Crystal & Space group & Case & experiment & Method & Result \\
\hline
tetragonal TiTa$_2$Nb$_2$Ru$_5$ & P4/mmm, no. 123 & under 5 GPa & - & MS2 & D(E) averaged from about 0.2 eV below to about 0.2 eV above E$_F$ 0.864 states/eV per atom \\
monoclinic Ge$_2$Si$_4$C & Cm, no. 8 & (010) biaxial strain, ε = -3% & - & PET-OMAD-S (machine-learned potential) & energy difference ΔE with respect to the unstrained lattice 20.79 meV atom⁻¹; mean in-plane stress σ$_∥$ (positive = tensile) -6.469 GPa \\
tin disulfide & - & sheet, +2% equibiaxial in-plane strain & - & PBEsol & reciprocal of the direction-averaged inverse hole effective mass 0.480 m_e; energy difference ΔE with respect to the unstrained lattice 7.772 meV atom⁻¹; average in-plane stress (tensile positive) 1.694 N/m \\
cubic strontium titanate & - & - & volume = 11.91 Å³/atom (diffraction) & PW91 & volume 12.2 A^3/atom \\
CoCu & Pm-3m & - & - & MEAM (force field) & VRH shear modulus G 42.04 GPa; VRH Young's modulus 115.7 GPa; relative total energy (P$\bar{6}$m2 phase taken as zero) 170.9 meV atom⁻¹; ν$_H$ 0.376 \\
rhombohedral RhCo & R$\bar{3}$m, no. 166 & - & - & r²SCAN & net magnetic moment μ 1.41 Bohr magnetons per atom \\
cubic WNi$_2$Al & Fm$\bar{3}$m, no. 225 & - & - & LDA & compression modulus 247 GPa \\
orthorhombic ZnInAlO$_4$ & Imma, no. 74 & - & - & GLLB-SC & calculated min. direct gap 4.242 eV \\